Computed values

With r²SCAN, we obtain for L1₂-ordered Pt3Ag a mean atomic volume of 15.6 Å^3/atom. In the lab, it shows a volume of 14.83 Å³/atom (diffraction).
With GGA-PBEsol, we obtain for tetragonal LaVBN (P4/nmm) (remark: without LO-TO splitting) a highest phonon wavenumber at q = 0 (without LO–TO splitting) of 1022 cm-1.
With WC, we obtain for trigonal HgCd2S3 (P3m1) a reciprocal of the direction-averaged inverse hole effective mass of 0.126 m0.
Calculations on InSn3 (I4/mmm) with PET-OMat-S (machine-learned potential) yield a second-order elastic constant C44 of 9.95 GPa, a frequency of the highest optical mode at Γ in the computed cell of 99.68 cm-1, a mixing energy relative to In and Sn in the I4/mmm structure of -3.079 meV/atom, a Poisson's ratio (Voigt–Reuss–Hill average) of 0.441, a longitudinal wave speed cL in a polycrystal of 2.618 km s⁻¹ and a vt (polycrystal) of 0.851 km s⁻¹.
With GGA-PBEsol, we obtain for trigonal Ta3VC2 (P3m1) a Poisson's ratio (Voigt–Reuss–Hill average) of 0.273, a longitudinal wave speed cL in a polycrystal of 5.796 km s⁻¹, a vt (polycrystal) of 3.241 km s⁻¹ and a Debye temperature from elastic constants of 457.8 K.
With GW (G0W0@PBE), we obtain for fluorite cadmium(II) fluoride (Fm-3m) (at 12 GPa) a calculated band gap of 5.86 eV. In experiments on CdF2 (cubic fluorite, Fm-3m) at ambient pressure, the band gap is 8.0 eV.
With WC, we obtain for LaNi2B2C (I4/mmm) (remark: doubtful: it includes the strain energy of another functional's geometry) a formation energy from the elements of -0.47 eV atom⁻¹.
With LDA, we obtain for Ti (P6/mmm) (at 6 GPa) a calculated band gap of 0.00 eV. Experimentally, Ti (hexagonal) at ambient pressure has a band gap of 0 eV (a metal, no gap).
Calculations on trigonal ordered Sc0.25Al0.75N (P3m1) with GW (G0W0@PBE) yield a calculated band gap of 4.45 eV.
Calculations on hexagonal vanadium diboride with GGA-PBE yield a mean density of states in a window of roughly ±0.4 eV centred on EF of 0.377 states/eV per atom.
With r²SCAN, we obtain for 15R-silicon carbide a formation energy from the elements of -0.36 eV atom⁻¹. Experimentally, it has a formation enthalpy of -65.6 kJ/mol (15R, 298 K).
With GGA-PBEsol, we obtain for cubic YRh3C (Pm-3m) a mean atomic volume of 14.0 Å^3/atom.